First-principles data

Formula; Space group; System; Functional; Result; experimental value
orthorhombic SnMnO4; Pnc2; -; r2SCAN+rVV10; formation energy -1.94 eV/atom; -
tetragonal HfO2; P42/nmc; -; r²SCAN; formation energy -3.75 eV/atom; HfO2 (phase not stated): formation enthalpy -271.1 kcal/mol (298 K)
rhombohedral TiYO3; R3c; -; r²SCAN; "density 5.16 g/cm³; energy above competing phases 79 meV/atom; cohesive energy 6.94 eV/atom; states at Fermi level 0.19 per eV per atom"; -
monoclinic MoLiO2; P21/m; -; r²SCAN; volume 9.2 Å³/atom; -
orthorhombic Ga5Ce3; Cmcm; -; GGA-PBE; net magnetic moment 0.00 μB/atom; -
S8O; Cmc21; -; revPBE+D3; density 2.22 g/cm³; S8O (Pca21): density 2.13 g/cm³
monoclinic Al2CuSi2N5; P21; -; r²SCAN; bulk modulus 220 GPa; -
monoclinic TlLuC2O6; C2/c; -; PBE0; volume 13.3 Å³/atom; -
tetragonal TlKS2; I4/mcm; -; HSEsol; calculated band gap 2.39 eV; -
cubic Mg2BaF6; Fd-3m; -; r²SCAN; "density 4.02 g/cm³; energy above competing phases 135 meV/atom; cohesive energy 5.02 eV/atom"; -
rhombohedral Mn2SrO4; R-3m; -; r2SCAN+U+rVV10; volume 13.3 Å³/atom; -
tetragonal Bi2TbO4I; P4/mmm; -; GGA-PBE; bulk modulus 64 GPa; -
hexagonal Fe3MnZr2; P63/mmc; -; r²SCAN; volume 15.3 Å³/atom; -
orthorhombic VCsO3; Pbcm; -; r²SCAN; "density 3.97 g/cm³; energy above competing phases -32 meV/atom; cohesive energy 5.33 eV/atom"; -
ThCuAsO; P4/nmm; -; r2SCAN+rVV10; volume 16.4 Å³/atom; -
tetragonal BeNi8YSi4; I4/mcm; -; r²SCAN; net magnetic moment 0.00 μB/atom; -
K3BeH5; I4/mcm; -; r2SCAN+rVV10; net magnetic moment 0.00 μB/atom; -
Ca3YSb3; R3c; -; HSE; calculated least direct gap 1.13 eV; -
LiCoFeF6; P321; -; r2SCAN+U; volume 10.9 Å³/atom; -
CsAu3Tl2As2; R-3m; -; r2SCAN+rVV10; "shear modulus 6 GPa; Young's modulus 17 GPa"; -
Tl2BaO4; Fd-3m; -; r²SCAN; "density 8.22 g/cm³; energy above competing phases 55 meV/atom; cohesive energy 3.90 eV/atom"; -
hexagonal BiAuNa2; P63/mmc; -; r²SCAN; formation energy -0.41 eV/atom; -
rhombohedral KZn2BO3Cl2; R32; -; r2SCAN+rVV10; formation energy -2.06 eV/atom; -
monoclinic MnLiF4; P21/c; -; r2SCAN+U; "density 3.50 g/cm³; energy above competing phases -17 meV/atom"; -
Li2CoO3; C2/m; -; r2SCAN+U+rVV10; calculated band gap 1.59 eV; -
monoclinic Fe7O10; C2/m; -; r²SCAN; net magnetic moment 0.00 μB/atom; -
orthorhombic TaCs3S4; Pnma; -; r2SCAN+rVV10; formation energy -1.55 eV/atom; -
orthorhombic Ta2SrO6; Pbam; -; DD-r2SCANH with spin-orbit coupling; excess of the least direct gap over the band gap by DD-r2SCANH 0.50 eV; -
hexagonal Ru5Sm; P6/mmm; -; GGA-PBE; "density 10.62 g/cm³; energy above competing phases 271 meV/atom; states at Fermi level 2.04 per eV per atom"; -
orthorhombic Li2WO4·H2O; Pna21; -; r2SCAN+rVV10; volume 12.4 Å³/atom; -
hexagonal CrTlO3; P6322; -; r2SCAN+U; "largest atomic moment 2.33 μB; magnetisation 0.00 T; lead of parallel spins over the best other order -175 meV per magnetic atom"; CrTlO3 (Pnma): ordered moment 2.46 μB (for Cr, 1.5 K, neutron powder diffraction)
LiLuPtIn; F-43m; pair: In Lu; PET-MAD, in a cluster expansion on structures that the potential relaxed and DFT didn't; "share of antisites at 1000 K by a learned potential's cluster expansion 0.0 %; ordering energy by a learned potential's cluster expansion 110 meV per atom"; -